TaNbW10 (P-1) was studied in HISS+SOC, where its cell volume per atom equals 16.1 Å³ per atom.
Within DFT (PBEsol), CuAuCdGeS3Te (#1) is found to have a cell volume per atom of 22.4 Å³ per atom.
Within rVV10, CoI3 (R-3) is found to have a cell volume per atom of 31.5 Å³ per atom.
Within r2SCAN+rVV10, ordered Cd0.2Zn0.8Te (#156) (+1% biaxial strain in the (0001) plane) is found to have a cell volume per atom of 29.8 Å³ per atom.
L12 CrCo3 (#221) was studied in DFT (r2SCAN), where its cell volume per atom equals 10.8 Å³ per atom.
Within N12, ScNi4Ga (#216) is found to have a cell volume per atom of 12.4 Å³ per atom.
Within DFT (r2SCAN), Zn3TeS2 (I212121) is found to have a cell volume per atom of 20.3 Å³ per atom.
Within DFT (LDA), Zn4Al (#12) is found to have a cell volume per atom of 14.3 Å³ per atom.
Ba2Cu2STeSe (#8) (-1% biaxial strain in the (001) plane) was studied in hybrid DFT (HSE06), where its cell volume per atom equals 26.1 Å³ per atom.
Within PBE0-1/3, ordered MgS0.8Te0.2 (#119) is found to have a cell volume per atom of 24.4 Å³ per atom.
ordered BeSn0.5Si0.5P2 (#82) was studied in MACE-MPA-0 (machine-learned potential), where its cell volume per atom equals 18.3 Å³ per atom.
ZrNi2Cu3 (#65) was studied in vdW-DF2, where its cell volume per atom equals 14.6 Å³ per atom.
In4Al3As2Sb5 (#160) (+3% uniaxial strain along [0001]) was studied in HISS, where its cell volume per atom equals 30.6 Å³ per atom.
ScV2Al4 (#139) was studied in WC, where its cell volume per atom equals 15.7 Å³ per atom.
Within DFT (PBEsol), CuInTe2 (#122) is found to have a cell volume per atom of 29.6 Å³ per atom. Measurements on it find a volume of 29.33 Å³/atom (diffraction).
Within hybrid DFT (HSE06), Pd2AgSn2 (#164) is found to have a cell volume per atom of 19.8 Å³ per atom.